DFT results

LaAgZnGa2 (I-4m2) was studied in GGA-PBEsol, where its mean atomic volume equals 19.7 Å³/atom.

Within HSE, Al₃B₂P₃As₂ (No. 160) (under biaxial strain of +0.75% in the (0001) plane) is found to have a unit cell dimension a of 3.686 Å, a cell parameter along the c axis of 45.69 Å, a density of 3.200 g/cm³, a mean nearest-neighbor separation of 2.185 Å, a shortest bond length from As to its first coordination sphere of 2.075 Å and a longest As–neighbour distance in the first coordination sphere of 2.467 Å.

Pd3O8 (R-3) was studied in GGA-PBEsol (remark: without LO-TO splitting), where its ω_max(Γ) equals 888 cm-1.

CdO (cadmium oxide) (No. 225) (+2.4% (001) biaxial strain, out-of-plane dimension fixed) was studied in SCAN, where its DOS within ~0.2 eV of E_F equals 0.102 states/eV per atom, its strain energy equals 14.10 meV/atom and its avg. in-plane stress (+ = tension) equals 6.812 GPa.

Within PET-OMat-S+D3(BJ) (machine-learned potential), ordered In₀.₂₅Ga₀.₇₅Sb (No. 215) is found to have a formation enthalpy of -0.06 eV per atom.

Ge₁₃C (No. 119) (under biaxial strain of +2% in the (001) plane) was studied in mBEEF, where its DOS within ~0.4 eV of E_F equals 0.079 states/eV per atom.

Within r2SCAN+rVV10, La2CrCoO6 (R-3) (remark: doubtful: the run may have ended in a false, metastable or unconverged electronic or spin state) is found to have a net magnetic moment μ of 0.67 μ_B/atom.

Within MACE-MPA-0 (machine-learned potential), chalcopyrite AgAlSe₂ (No. 122) (at p = 2 GPa) is found to have a mean atomic volume of 24.5 Å³/atom. In experiments on AgAlSe2 (I-42d) at ambient pressure, the volume is 23.83 Å³/atom (diffraction).